When BiSb3S4TeSe in Cm is calculated with DD-RSH-CAM, the calculated band gap is 0.88 eV.

We ran r2SCAN+rVV10 on WTaAl2 in Cmmm (in the unit cell of TiTaAl2) and found that its calculated band gap is 0.00 eV.

We ran HSE06 on CdZrGeO5 in C2/c and found that its calculated band gap is 4.45 eV.

When GaAl2N3 in Immm ((010) plane strained biaxially by +1.5%) is calculated with vdW-DF3-opt1, the calculated band gap is 2.43 eV. As measured, GaAl2N3 (alloy, P63mc) has a band gap of 4.87 eV (film, optical transmittance and reflectance).

When Ga5AlP4As2 in P3m1 is calculated with HSE06, the calculated band gap is 1.15 eV.

We ran HSE06 on Au3Ag in Fmmm and found that its calculated band gap is 0.00 eV.

We ran HSE06 on WMoPtNi in Pmmm and found that its calculated band gap is 0.00 eV.

When Ti4NiPd in Cmmm (in the unit cell of Ti4PdAu) is calculated with HSE06, the calculated band gap is 0.00 eV.

We ran DSH+SOC on KAgCdS2 in P2/c and found that its calculated band gap is 3.68 eV. In the lab, KAgCdS2 (alloy, P-3m1) shows a band gap of 1.92 eV (diffuse reflectance).

When Ba2CuZnAl2 in P-6m2 is calculated with TM, the calculated band gap is 0.00 eV.

When Hf2Ti2CN3 in P3m1 is calculated with HSE06, the calculated band gap is 0.00 eV.

We ran HSE06 on B2Al2P3As in P3m1 and found that its calculated band gap is 1.27 eV.

When GeSi8C in R3m (in the unit cell of SnSi8C) is calculated with BEEF-vdW, the calculated band gap is 0.00 eV.

We ran HSE03 on Si3CSn2 in Imm2 ((100) plane strained biaxially by -1.5%) and found that its calculated band gap is 0.00 eV.

When ordered ZnS0.5Te0.5 in P3m1 (uniaxial strain ∥ [0001]: +1.5%) is calculated with sX-LDA, the calculated band gap is 0.87 eV. Experimentally, unstrained ZnS0.5Te0.5 (alloy) has a band gap of 2.36 eV.

We ran DD-r2SCANH on FrKI2 in R-3m ((0001) plane strained biaxially by -3%) and found that its calculated band gap is 6.10 eV.

We ran HSE06 on PtRhCuAl3 in Pmm2 and found that its calculated band gap is 0.00 eV.

When W5Mo4 in I4/mmm ((100) plane strained biaxially by -3%) is calculated with optB88-vdW, the calculated band gap is 0.00 eV.

We ran vdW-DF-cx on Ta2MoIr in P4/mmm (in the unit cell of Ta2MoCo) and found that its calculated band gap is 0.00 eV.

When Cu2AlBSe4 in I-4 (+3% uniaxial strain along [001], other dimensions held) is calculated with GW (G0W0 from r2SCAN), the calculated band gap is 2.07 eV.

When BaPdO3 in P63mc (uniaxial strain ∥ [11-20]: +1.2%) is calculated with GW (G0W0 from HSE06), the calculated band gap is 3.90 eV.

When LuScSe2 in R3m is calculated with HSE06, the calculated band gap is 0.00 eV.

When ordered Sn0.5Si0.5O2 in Pmn21 (in the unit cell of SnGeO4) is calculated with HSE06, the calculated band gap is 3.03 eV.

We ran HISS+SOC on VZn2Al in P4/mmm (in the unit cell of NbZn2Al) and found that its calculated band gap is 0.00 eV.